DFT results

Within r2SCAN+rVV10, NiCoSnS₄ (space group P4₁22) is found to have a ρ of 4.72 g/cm^3, an energy above the convex hull of competing phases of 28 meV/atom and an energy of cohesion of 4.19 eV per atom. CsFeSiO₄ (space group Pna2₁) was studied in r2SCAN, where its heat of formation equals -2.39 eV per atom. CuBS2 (space group C222) was studied in r2SCAN, where its bulk modulus B_0 equals 123 GPa. Nb4Mn6CoSi (space group P-3m1) was studied in PBEsol, where its bulk modulus B_0 equals 261 GPa. Cu₅Al₃Cr₂O₁₀ (space group C2/m) was studied in r2SCAN+U, where its bulk modulus B_0 equals 178 GPa. Within r2SCAN+rVV10, the (221) Nb₄Fe₄CoSb₄ surface (space group P-43m) is found to have a γ_surf of 1.97 J m⁻². In experiments on CuTe (Pmmn), the volume is 22.45 Å³/atom (diffraction). CuTe (space group P6₃/mmc) (no spin) was studied in r2SCAN+rVV10, where its mean atomic volume equals 25.6 Å³/atom. Ni₃Ti₅Cl₂₄ (space group C2/m) was studied in r2SCAN+U+rVV10 (remark: the magnetic order is undecided), where its maximum atomic magnetic moment μ_max equals 1.64 Bohr magnetons and its saturation magnetization equals 0.03 T. Within r2SCAN+rVV10, Cu₄OI₂ (space group P-1) is found to have a heat of formation of -0.27 eV per atom. Within HSEsol, Cs2Pt3Se4 (space group Fmmm) is found to have a heat of formation of -0.89 eV per atom. Within PBEsol+DMFT at 600 K with a fixed double counting, paramagnetic, NaV₄S₈ (space group Cm) (double counting: fixed, bands: pbesol, kelvin: 600) is found to have a paramagnetic DMFT band gap of 0.0 eV, a mass renormalisation factor within DMFT of 1.98, a Sommerfeld constant per formula unit calculated within DMFT of 98.7 mJ/(mol K²), a max. long-lived local moment m_z (DMFT, PM phase) of 1.08 Bohr magnetons and a largest equal-time local moment along one axis in DMFT of 2.01 Bohr magnetons. Experiment gives Ag2TeO3 (P21/c) a volume of 15.13 Å³/atom (diffraction). Within r2SCANh, Ag2TeO3 (space group P21/c) is found to have a mean atomic volume of 15.3 Å³/atom. CuNi4Se5 (space group Cmcm) was studied in r2SCAN+rVV10, where its net spin moment equals 0.00 μ_B/atom. Bi₁₀Fe₈O₂₇ (space group Cm) was studied in r2SCAN+U, where its net spin moment equals 0.00 μ_B/atom. Within r2SCAN, Cr₂ZrO₄ (space group I4₁/a) is found to have a bulk modulus B_0 of 207 GPa. Au3Ga4Al2 (space group Immm) was studied in r2SCAN, where its net spin moment equals 0.00 μ_B/atom.